DFT results

In the lab, HfS2 (P-3m1) shows a highest zone-centre phonon of 338 cm⁻¹ (Raman at room temperature). rVV10 predicts that 1T-HfS2 in P-3m1 (remark: without LO-TO splitting) has a highest zone-center phonon frequency of 321 cm⁻¹.
HSE06 gives Fe<sub>4</sub>HfSi<sub>3</sub> in P4/mmm (-3% biaxial strain in the (001) plane, other dimensions held) (remark: doubtful) a computed band gap of 0.45 eV.